1. Sr4Au7Sn9 (P-4m2): DFT (r2SCAN) mean atomic volume 25.8 Å^3/atom
2. hexagonal Co2Ta9S6 (P-62m, no. 189): DFT (r2SCAN) mean atomic volume 17.8 Å^3/atom; vs expt.: volume = 17.57 Å³/atom (diffraction)
3. Cm2GeMoO8 (I-4): DFT (r2SCAN) mean atomic volume 12.8 Å^3/atom
4. cubic Cs2AgYF6 (Fm-3m, no. 225): DFT (r2SCAN) mean atomic volume 19.6 Å^3/atom
5. cubic La4PtIn (F-43m, no. 216): DFT (r2SCAN) mean atomic volume 31.3 Å^3/atom
6. rhombohedral NaAlTa(PO4)3 (R3c, no. 161): DFT (r2SCAN) mean atomic volume 12.6 Å^3/atom
7. tetragonal BaInGeF (P4/nmm, no. 129): r2SCAN+rVV10 mean atomic volume 23.7 Å^3/atom
8. (ClF2)(AsF6) (C2/c): r2SCAN+rVV10 mean atomic volume 13.8 Å^3/atom
9. orthorhombic FrCeAuSe3 (Cmcm, no. 63): r2SCAN+rVV10 mean atomic volume 30.6 Å^3/atom
10. LaRhPtGe2 (P4/nmm): DFT (r2SCAN) mean atomic volume 19.0 Å^3/atom
11. SnSb3 (R-3m): r2SCAN+rVV10 mean atomic volume 29.9 Å^3/atom
12. tetragonal CoPd7 (I4/mmm, no. 139): DFT (r2SCAN) mean atomic volume 14.6 Å^3/atom
13. Te (C2/m): r2SCAN+rVV10 mean atomic volume 32.0 Å^3/atom; vs expt.: Te (P3121): volume = 33.94 Å³/atom (diffraction)
14. tetragonal ordered Ag3In0.25Al0.75 (P4/mmm, no. 123): DFT (r2SCAN) mean atomic volume 17.1 Å^3/atom
15. MgPtAg2 (P4/mmm): DFT (r2SCAN) mean atomic volume 16.4 Å^3/atom
16. triclinic NbBr5 (niobium pentabromide) (P-1, no. 2): r2SCAN+rVV10 mean atomic volume 30.6 Å^3/atom; vs expt.: volume = 30.28 Å³/atom (215 K, diffraction)
17. hexagonal SrPd3Be2 (P6/mmm, no. 191): DFT (r2SCAN) mean atomic volume 15.7 Å^3/atom
18. monoclinic Y3Cu3Al (C2/m, no. 12): DFT (r2SCAN) mean atomic volume 20.9 Å^3/atom
19. monoclinic Cs3VO3Se (P21/m, no. 11): r2SCAN+rVV10 mean atomic volume 26.2 Å^3/atom
20. InW2O2F6 (Cm): r2SCAN+U mean atomic volume 15.1 Å^3/atom
21. Ba2ZnSi2S7 (C2/c): r2SCAN+rVV10 mean atomic volume 25.1 Å^3/atom
22. tetragonal Cr2NiRu (P4/mmm, no. 123): DFT (r2SCAN) mean atomic volume 12.4 Å^3/atom
23. Hf3TiAs4 (P3m1): DFT (r2SCAN) mean atomic volume 19.2 Å^3/atom
24. monoclinic ScZr2 (C2/m, no. 12): DFT (r2SCAN) mean atomic volume 23.7 Å^3/atom